First-principles data

cubic barium yttrium tantalate, +1% uniaxial deformation along [110]
functional: GGA-PBEsol
calculated E_g^dir: 3.308 eV
experiment: unstrained Ba2YTaO6 (Fm-3m): band gap 4.6 eV (powder, diffuse reflectance)

Mg6SSe5 (R3, #146)
functional: BLYP
m_e*: 0.21 mₑ

In4GaSb5 (Cm), +2.4% biaxial strain in the (001) plane, other dimensions held
functional: GGA-PBE
remark: doubtful
E_strain: 10.36 meV atom⁻¹

BiSb3S2Te4 (R3m)
functional: PET-OMat-S+D3(BJ) (machine-learned potential)
V/N: 29.6 Å3/atom

KLiMoCl6 (F-43m, #216)
functional: WC
D(E) averaged from about 0.2 eV below to about 0.2 eV above E_F: 0.495 states/eV per atom
spin polarisation in the vicinity of the Fermi level: 100 %
highest spin moment of any atom: 1.277 μ_B

HfCo3C2 (P6/mmm)
functional: GGA-PBE
lowest q = 0 optical phonon frequency ν_opt (minus sign if imaginary): 94.75 1/cm

ZrVTa2Ti2C6 (P3m1), -1% biaxial strain in the (0001) plane
functional: PET-OMAD-S (machine-learned potential)
V/N: 10.4 Å3/atom

Fe2CoPd5 (P4/mmm, #123), biaxially strained by +1.5% in the (100) plane, cell otherwise fixed
functional: BLYP
D(E) averaged from about 0.2 eV below to about 0.2 eV above E_F: 0.699 states/eV per atom
spin polarisation in the vicinity of the Fermi level: -60.23 %
highest spin moment of any atom: 3.185 μ_B

Sc2V2PtCu (P4/mmm), at 12 GPa
functional: GGA-PBEsol
D(E) averaged from about 0.2 eV below to about 0.2 eV above E_F: 0.869 states/eV per atom

ordered In0.5Al0.5As0.375Sb0.625 (Pmm2, #25)
functional: PET-OMat-S (machine-learned potential)
lowest q = 0 optical phonon frequency ν_opt (minus sign if imaginary): 30.03 1/cm

Ba2MgF6 (P-3m1, #164)
functional: GGA-PBE
ρ: 4.412 g/cm^3
average distance from each atom to its closest neighbor: 2.369 Å
a-axis lattice constant: 4.281 Å
c: 9.791 Å
average Ba-site bond length (8 nearest neighbors): 2.675 Å

Au4CuAgSn6 (P3m1, #156)
functional: PET-OMat-S (machine-learned potential)
V/N: 23.2 Å3/atom